First-principles data

According to WC, SnAs (tin arsenide) (P6₃/mmc) has a volume of 23.8 Å³/atom.
According to HSE06, TaV₄ (I4/m) has a volume of 14.2 Å³/atom.
According to Stillinger-Weber (force field), Zn4S2SeTe (I-42m) has a volume of 22.8 Å³/atom.
According to PBEsol, Ba₂NiN₂ (Fmmm) (remark: doubtful: it relaxed to a cell whose proportions differ from the given one's by over 8%) has a volume of 20.7 Å³/atom.
At the LDA level, monoclinic Ga2S3 (Cc) (at 8 GPa) shows a volume of 18.0 Å³/atom. Measurements on Ga2S3 (Cc) at ambient pressure find a volume of 21.34 Å³/atom (294 K, diffraction).
At the PET-OMat-S (machine-learned potential) level, beta-strontium cyanamide (R-3m) shows a volume of 17.7 Å³/atom. When it is measured, the volume is 17.12 Å³/atom (293 K, diffraction).
According to r²SCAN, Sr₂Pt₂Ga (C2/m) has a volume of 23.7 Å³/atom.
According to HSE06, Cd₂SeTe (P-4m2) (uniaxial [001] strain of -2.25%) has a volume of 31.9 Å³/atom.
At the r2SCAN+SOC level, Rb2TlInBr4 (P2/m) shows a volume of 39.2 Å³/atom.
According to r²SCAN, CuAg₂Sn (C2/m) has a volume of 17.3 Å³/atom.
At the r²SCAN level, HgNi (Pm-3m) (-2.25% biaxial strain in the (001) plane) shows a volume of 15.0 Å³/atom. In the lab, unstrained HgNi (P4/mmm) shows a volume of 13.98 Å³/atom (diffraction).
At the PBEsol level, MgCd₂Hg₂Te₅ (I-4m2) shows a volume of 34.1 Å³/atom.
According to PBEsol, dolomite CaMgC2O6 (R-3) (+0.5% uniaxial strain along [0001]) has a volume of 10.7 Å³/atom. Measurements on unstrained CaMgC2O6 (R-3) find a volume of 10.72 Å³/atom (diffraction).
At the GFN1-xTB (tight binding) level, SiGe₉ (I-4m2) (uniaxial [110] strain of +1.6%) shows a volume of 24.3 Å³/atom.
According to optPBE-vdW, MnAl (Pm-3m) (+1.6% biaxial strain in the (110) plane) has a volume of 13.0 Å³/atom.
According to r2SCAN+D3(BJ), AlBP2 (P-4m2) (-0.5% uniaxial strain along [110]) has a volume of 15.6 Å³/atom.